formula; space group; system; functional; result; measured
BaInCrF6; P3m1; -; HSE06; "calculated largest energy gap near the Fermi level 4.229 eV; calculated energy gap between occupied and unoccupied states 4.229 eV; largest local spin magnetic moment μ_spin 2.572 μB"; -
2H-molybdenum disulphide; -; Si_Mo, site fraction 1/8; DD-RSH-CAM; calculated largest energy gap near the Fermi level 0.687 eV; -
SiC; P3m1; -; LAK; "calculated largest energy gap near the Fermi level 2.576 eV; calculated energy gap between occupied and unoccupied states 2.576 eV"; SiC (6H, P63mc): band gap 3.0 eV (UV-Vis-NIR transmission)
Ba6HfO8; Fm-3m; -; DD-r²SCANH; "calculated largest energy gap near the Fermi level 4.635 eV; calculated energy gap between occupied and unoccupied states 4.635 eV"; -
Li3AlGa2O6; C2/m; V_Li[0] (site 2 of 2), 36-atom supercell; r2SCAN; "calculated largest energy gap near the Fermi level 5.202 eV; calculated energy gap between occupied and unoccupied states 0.000 eV"; -
InAl5N6; P3m1; -; LDA; "calculated largest energy gap near the Fermi level 1.555 eV; calculated energy gap between occupied and unoccupied states 1.555 eV"; -
MgZnO2; Pmc21; V_O[0] (site 1 of 2), 32-atom supercell; AM05; "calculated largest energy gap near the Fermi level 2.329 eV; calculated energy gap between occupied and unoccupied states 2.329 eV"; Mg0.5Zn0.5O (alloy): band gap 4.5 eV (film, metastable solid solution)
MgZn2O3; Pm; V_O[0] (site 2 of 6), 24-atom supercell; HSE06; "calculated largest energy gap near the Fermi level 2.793 eV; calculated energy gap between occupied and unoccupied states 2.793 eV"; MgZn2O3 (alloy, P63mc): band gap 3.99 eV (film, optical transmission)